Calculated properties

crystal & space group & case & method & remark & calculated E$_{gap}$ [eV] & observed \\
\hline
SnSi3Ge4 & Cm & +1.6% biaxial strain in the (001) plane & r²SCAN & - & 0.25 & - \\
gallium aluminum phosphide (Ga$_2$AlP$_3$) & P3m1 & - & DFT-LDA & - & 1.32 & - \\
chromium nickel oxide (Cr$_3$NiO$_6$) & R3 & using the Ti$_3$NiO$_6$ cell parameters & GGA-PBE & - & 0.00 & - \\
Mg2Cd2P2BrCl & C2 & +1.5% uniaxial strain along [010] & HSE06@PBE & - & 2.42 & - \\
InCu7O4 & C2/m & -3% biaxial strain in the (001) plane, other dimensions held & GGA-PBEsol & - & 0.00 & - \\
FePtNi2 & Pmma & - & RPBE & - & 0.00 & - \\
cubic PbHfO3 & Pm-3m & - & DFT-LDA & - & 2.37 & PbHfO3 (perovskite, Pbam): band gap 3.4 eV (optical measurement) \\
rock-salt PbTe & Fm-3m & +1.2% uniaxial strain along [001] & r²SCAN & - & 1.10 & unstrained PbTe (cubic, Fm-3m): band gap 0.29 eV (300 K) \\
zinc-blende SiGe & F-43m & - & r²SCAN & - & 0.77 & Si0.5Ge0.5 (alloy, amorphous): optical gap 1.43 eV (film, hydrogenated a-Si,Ge:H, about 50 at.% Ge, magnetron sputtered, Tauc plot) \\
ordered In$_{0.5}$Al$_{0.5}$N & R-3m & (0001) biaxial strain, ε = -0.5% & HSE06@PBE & - & 3.11 & In0.5Al0.5N (alloy, wurtzite, P63mc): optical gap 2.56 eV (film, sputtered on sapphire, degenerate n-type 10^20-10^21 cm-3, Burstein-Moss shifted) \\
W2SeTe3 & Imm2 & - & GGA-PBE & - & 0.79 & - \\
tin zirconium oxide (SnZrO$_3$) & R3m & +1% equibiaxial strain in (0001), other strain components zero & PBE+D3(BJ)-ATM & - & 2.78 & - \\
In2Ga2AsSb3 & Cm & +1% biaxial strain in the (001) plane & PBE0 & - & 0.87 & - \\
vacancy-ordered double perovskite cesium hexachlorotitanate & - & - & GW (G₀W₀@PBE) & - & 4.97 & Cs2TiCl6 (Fm-3m): optical gap 2.54 eV (film, optical absorption onset) \\
palladium diselenide & Pa-3 & initial structure: pyrite & r2SCAN+rVV10 & - & 0.00 & PdSe2 (distorted pyrite-type orthorhombic, Pbca): band gap 0.4 eV \\
paraelectric lithium niobate & - & at a pressure of 5 GPa & HSE06@PBE & - & 4.54 & LiNbO3 (R3c) at ambient pressure: band gap 4.0 eV (approximate value) \\
vanadium disulfide & - & nanosheet, in-plane uniaxial ε = -1.5%, ⊥ shortest lattice translation & GGA-PBEsol & - & 0.00 & - \\
Cs$_2$Pt$_3$S$_2$Se$_2$ & Fmm2 & (001) biaxial strain, ε = -1% & HSE06@PBE & - & 2.38 & - \\
Ge3S2Se & P2/m & - & HSE & doubtful: the step to a band edge, which was taken from another method's bands, may not hold here & 0.00 & - \\
MgCdS2 & P4/mmm & - & GGA-PBE & - & 0.21 & - \\
indium gallium aluminum nitride (In$_3$GaAl$_2$N$_6$) & P3m1 & [0001] axis strained uniaxially by -1% & GGA-PBEsol & - & 0.29 & - \\
cubic cadmium selenide & F-43m & [110] axis strained uniaxially by +1% & PBE0 & - & 2.01 & unstrained CdSe (sphalerite, F-43m): band gap 1.7 eV (300 K, direct) \\
sodium tantalum niobium oxide (Na$_2$TaNbO$_6$) & R3 & - & r²SCAN & - & 4.79 & - \\
WMo3Se8 & P-6m2 & on the lattice of WMo3S8 & HSE06@PBE & - & 0.94 & - \\
GaAl$_2$AsSb$_2$ & Imm2 & - & GGA-PBE & - & 0.42 & - \\
ZnTe & F-43m & +0.75% biaxial strain in the (001) plane & GW (G₀W₀@PBE) & - & 2.19 & unstrained ZnTe (F-43m): band gap 2.3 eV (300 K) \\
yttrium orthoaluminate & R-3c & +1% equibiaxial strain in (0001), other strain components zero & GGA-PBE & - & 5.03 & - \\
lutetium tantalate & P-4m2 & at a pressure of 6 GPa & PBE0@PBE & - & 5.21 & - \\
Na$_6$S$_5$O & P31m & -1.5% equibiaxial strain in (0001), other strain components zero & HSE06@PBE & - & 2.07 & - \\
trinickel phosphide & I-4 & - & GGA-PBE & - & 0.00 & band gap 0 eV (a metal, no gap) \\
Al$_7$PAs$_6$ & Imm2 & (001) biaxial strain, ε = -0.5% & GGA-PBE & - & 1.40 & - \\
lutetium gallium indium oxide (Lu$_2$GaInO$_6$) & P-6m2 & - & DFT-LDA & - & 2.07 & - \\